First-principles data

Ga2NAs (R3m), under 12 GPa pressure by r²SCAN => resistivity from phonons at 300 K (in the basal plane) 35.81 μΩ cm, resistivity from phonons at 300 K (along c) 67.14 μΩ cm, electron-phonon coupling constant λ 0.238, electrons' mean free path at 300 K 14.95 nm
Ca3GaN3 (P4/mmm) by GGA-PBEsol => lowest optical phonon at the zone centre (negative if imaginary) 116.5 cm⁻¹
BaGa2PbO6 (R-3) by r²SCAN => formation energy -1.95 eV per atom
HfZn (P4/nmm) by SOGGA => formation energy -0.16 eV per atom
thortveitite-type In2Si2O7 by GGA-PBEsol => volume 12.0 Å³ per atom [expt.: volume = 11.89 Å³/atom (300 K, diffraction)]
Pt7Ni (Fm-3m) by PET-OMat-S (machine-learned potential) => formation energy -0.03 eV per atom
AgCd2InSe4 (Cm) by GGA-PBEsol => lowest optical phonon at the zone centre (negative if imaginary) 23.45 cm⁻¹
Sn2Ge4SiC (Fmm2) by SevenNet-l3i5 (machine-learned potential) => volume 22.8 Å³ per atom
Sc6P3TeSe2 (C2/m) by r²SCAN => density of states within about 0.4 eV of the Fermi level 0.404 states/eV per atom
MgMoO4 (P21/c) by HISS => lowest optical phonon at the zone centre (negative if imaginary) 15.40 cm⁻¹
SrZnCdF6 (P312), biaxial ε∥ = +1%, (0001) plane by AM05 => energy relative to the unstrained cell 0.720 meV/atom, mean in-plane stress, positive in tension 0.735 GPa
zincblende SiGe, biaxial ε∥ = +0.5%, (111) plane by HSEsol => calculated band gap 1.02 eV [expt.: Si0.5Ge0.5 (alloy, amorphous): optical gap = 1.43 eV (film, hydrogenated a-Si,Ge:H, about 50 at.% Ge, magnetron sputtered, Tauc plot)]
NbNi (P4/mmm) by GGA-PBEsol => formation energy -0.16 eV per atom [expt.: Nb6.5Ni6.5 (alloy, R-3m): formation enthalpy = -293.8 kJ/mol, or -0.2342 eV/atom (calorimetry)]
NiAs-type PdTe, uniaxial strain ∥ [1-100]: +2.4% by r²SCAN => density of states within about 0.2 eV of the Fermi level 0.505 states/eV per atom, energy relative to the unstrained cell 1.904 meV/atom, uniaxial stress, positive in tension 1.216 GPa
ZrTi3S8 (R-3m) by r²SCAN => volume 20.7 Å³ per atom
Fe3Ga (Immm), uniaxial strain ∥ [010]: +2% by SCAN => density of states within about 0.2 eV of the Fermi level 0.478 states/eV per atom, mean Fermi velocity 4.646 10⁵ m/s, spin polarisation near the Fermi level -31.62 %, largest spin moment on one atom 2.639 μB [expt.: unstrained Fe3Ga (Fm-3m): ordered moment = 2.18 μB (for Fe, 298 K, site D)]
Ta3W5 (P4/mmm) by MACE-MPA-0 (machine-learned potential) => formation energy -0.11 eV per atom
SrCaRh4Sn4 (Cmmm) by r2SCAN+rVV10 => volume 21.9 Å³ per atom
Z phase (TaCrN), biaxial ε∥ = -0.75%, (001) plane by GGA-PBEsol => volume 10.7 Å³ per atom
CuHg2InSe4 (Cm) by GGA-PBEsol => volume 26.3 Å³ per atom
Ag2GaAlSe4 (I-4) by r²SCAN => hole mass (harmonic mean over directions) 0.384 m_e
Au2TiAl (Fm-3m), keeping the Zr2TiAl lattice by PET-OMat-S (machine-learned potential) (remark: without LO-TO splitting) => highest zone-center phonon frequency 114 cm⁻¹
Ti3Mo3Ge2Si (P-62m), -2% uniaxial strain along [0001] by HSE => lowest optical phonon at the zone centre (negative if imaginary) 133.4 cm⁻¹
SnGe2STe2 (P3m1) by PET-OMAD-S (machine-learned potential) (remark: without LO-TO splitting) => highest zone-center phonon frequency 200 cm⁻¹